Computed values

Compound & Symmetry & System & Functional & Remark & Result & lab value \\
\hline
SiSn & F-43m, no. 216 & - & DFT (PBEsol) & without LO-TO splitting & highest-frequency Γ mode without LO–TO splitting 343 cm^-1 & - \\
Ag$_2$GeO$_3$ & Imm2, no. 44 & - & DFT (r2SCAN) & - & crystallographic density D$_x$ 6.541 g cm⁻³; avg. NN distance r$_{NN}$ 1.902 Å; lattice parameter a 3.025 Å; b-axis lattice constant 11.46 Å; unit cell dimension c 4.929 Å; mean distance d$_{avg}$ of the 3 nearest atoms from the Ag site 2.290 Å & - \\
KBrI$_6$ & R-3m, no. 166 & - & hybrid DFT (HSE06) & - & theoretical min. direct gap 2.017 eV & - \\
Sr$_2$Sn$_2$Bi & Cmmm, no. 65 & - & DFT (PBEsol) & - & enthalpy of formation -0.65 eV per atom & - \\
B$_3$Al$_4$As$_6$Sb & Imm2, no. 44 & - & hybrid DFT (HSE06) & - & crystallographic density D$_x$ 4.363 g cm⁻³; avg. NN distance r$_{NN}$ 2.284 Å; lattice parameter a 3.741 Å; b-axis lattice constant 3.752 Å; unit cell dimension c 38.59 Å; mean distance d$_{avg}$ of the 4 nearest atoms from the B site 2.203 Å & - \\
Au$_2$Cu & Cmcm, no. 63 & under biaxial strain of +1% in the (001) plane & DFT (PBEsol) & - & atomic volume 15.3 Å^3/atom & - \\
Ca$_2$OF$_2$ & P-3m1, no. 164 & - & DFT (r2SCAN) & doubtful & harmonic average of the effective mass of holes over crystal directions 2.516 m_e & - \\
LaMn2SiN & Cmcm & -1.5% uniaxial strain along [100] & DFT (r2SCAN) & - & lattice parameter a 3.815 Å; b-axis lattice constant 11.43 Å; unit cell dimension c 7.311 Å; crystallographic density D$_x$ 6.061 g cm⁻³; avg. NN distance r$_{NN}$ 2.194 Å; minimum first-shell distance around N 1.929 Å & - \\
ZrTiO$_4$ & I4$_1$md, no. 109 & - & LDA+U & - & theoretical min. direct gap 2.755 eV & ZrTiO4 (alloy, Pbcn): band gap 3.65 eV (diffuse reflectance at room temperature) \\
In$_5$GaSe$_6$ & Cm, no. 8 & under biaxial strain of +1% in the (001) plane & DFT-LDA & doubtful: the gap is so narrow that the bands may be crossed or inverted & theoretical min. direct gap 0.129 eV & - \\
Ag$_2$HfSe$_3$ & C2/m, no. 12 & - & PET-OMat-S (machine-learned potential) & - & shear modulus (VRH average) 10.58 GPa; Hill Young's modulus E$_H$ 28.52 GPa; Poisson's ratio (Voigt–Reuss–Hill average) 0.347; longitudinal wave speed c$_L$ in a polycrystal 2.526 km/s; S-wave velocity of the polycrystalline material 1.222 km/s; Debye temperature from elastic wave velocities 140.5 K & - \\
Sc$_3$Cu$_2$Zn & P4/mmm, no. 123 & - & DFT (PBEsol) & - & atomic volume 17.0 Å^3/atom & - \\
Ag$_4$SiGeS$_6$ & Cm, no. 8 & - & DFT (r2SCAN) & - & CBM effective mass 0.23 m_e & - \\
Pd3NiZn2 & P4/mmm & - & LDA (VWN) & - & D(E) averaged from about 0.2 eV below to about 0.2 eV above E$_F$ 0.725 states/eV per atom; spin polarization near the Fermi level -43.40 %; largest local magnetic moment (spin contribution) 0.426 Bohr magnetons & - \\
antifluorite K$_2$IrBr$_6$ & - & - & DFT (PBEsol) & - & D(E) averaged from about 0.2 eV below to about 0.2 eV above E$_F$ 0.817 states/eV per atom; shear modulus (VRH average) 5.21 GPa; Hill Young's modulus E$_H$ 14.17 GPa; single-crystal elastic constant C11 19.17 GPa; single-crystal elastic constant C12 15.68 GPa; single-crystal elastic constant C44 10.39 GPa & - \\
Mn3S2Se & P63mc & - & PET-OMat-S (machine-learned potential) & - & shear modulus (VRH average) 18.27 GPa; Hill Young's modulus E$_H$ 49.25 GPa; single-crystal elastic constant C11 78.13 GPa; single-crystal elastic constant C12 40.05 GPa; single-crystal elastic constant C13 40.48 GPa; single-crystal elastic constant C33 88.04 GPa & - \\
Sn$_4$Ge$_2$Se$_3$Te$_3$ & P2/m, no. 10 & under biaxial strain of +1% in the (001) plane & DFT (r2SCAN) & - & first-shell Sn bond distance (max.) 3.176 Å; ε$_{zz}$ (z normal to the (001) plane) -0.903 % & - \\
Pb$_2$Sc$_2$O$_5$ & C2/m, no. 12 & - & MACE-MPA-0 (machine-learned potential) & - & enthalpy of formation -2.49 eV per atom & - \\
In$_3$GaTa$_4$O$_{16}$ & C2, no. 5 & - & hybrid DFT (HSE06) & - & mean distance d$_{avg}$ of the 6 nearest atoms from the Ta site 1.999 Å & - \\
W$_3$ZrS$_7$Te & P3m1, no. 156 & under biaxial strain of -1.6% in the (0001) plane & rev-vdW-DF2 & - & D(E) averaged from about 0.4 eV below to about 0.4 eV above E$_F$ 0.169 states/eV per atom; elastic strain energy 8.010 meV atom⁻¹; average in-plane normal stress (+ tensile, − compressive) -4.056 GPa & - \\
CoCrH$_6$ & R-3, no. 148 & - & hybrid DFT (HSE06) & doubtful: it includes the strain energy of another functional's geometry & enthalpy of formation 0.11 eV per atom & - \\
bismite (Bi$_2$O$_3$) & - & uniaxial strain ∥ [100]: -2% & SevenNet-l3i5 (machine-learned potential) & - & elastic strain energy 1.159 meV atom⁻¹; axial stress under uniaxial loading (tensile positive) -1.083 GPa & - \\
PdAu5Cu4 & Cmmm & - & hybrid DFT (HSE06) & - & enthalpy of formation -0.12 eV per atom & - \\
ZrRuFeSn & F-43m, no. 216 & - & DFT (r2SCAN) & - & bulk elastic modulus 196 GPa & - \\
BaAg$_2$ZrTeS$_2$Se & P1, no. 1 & - & DFT (PBEsol) & - & crystallographic density D$_x$ 5.590 g cm⁻³; avg. NN distance r$_{NN}$ 2.597 Å; lattice parameter a 6.448 Å; b-axis lattice constant 6.451 Å; unit cell dimension c 6.562 Å; mean distance d$_{avg}$ of the 4 nearest atoms from the Zr site 2.542 Å & - \\
LaNiAs$_2$ & P4/nmm, no. 129 & - & hybrid DFT (HSE06) & - & atomic volume 20.4 Å^3/atom & - \\
K$_2$ZnCl$_2$Br$_2$ & I4/mmm, no. 139 & - & vdW-DF-cx & - & CBM effective mass 0.48 m_e & - \\
Ge$_2$TiSnO$_6$ & Fm-3m, no. 225 & - & HSEsol & - & theoretical min. direct gap 3.067 eV & - \\
TiSTe & P3m1, no. 156 & under biaxial strain of +1.2% in the (0001) plane & r2SCAN+D3(BJ) & - & atomic volume 23.8 Å^3/atom & - \\
LaCN$_2$Cl & P2$_1$/m, no. 11 & (001) in-plane biaxial strain of -3.6%, no out-of-plane cell relaxation & revTPSS & - & theoretical min. direct gap 3.807 eV & - \\
Mo$_2$VReTe$_8$ & Imm2, no. 44 & - & DFT-LDA & - & theoretical min. direct gap 0.677 eV & - \\
GeBr$_4$ & C2/c, no. 15 & external pressure of 8 GPa & r2SCAN+D3(BJ) & - & CBM effective mass 0.99 m_e & - \\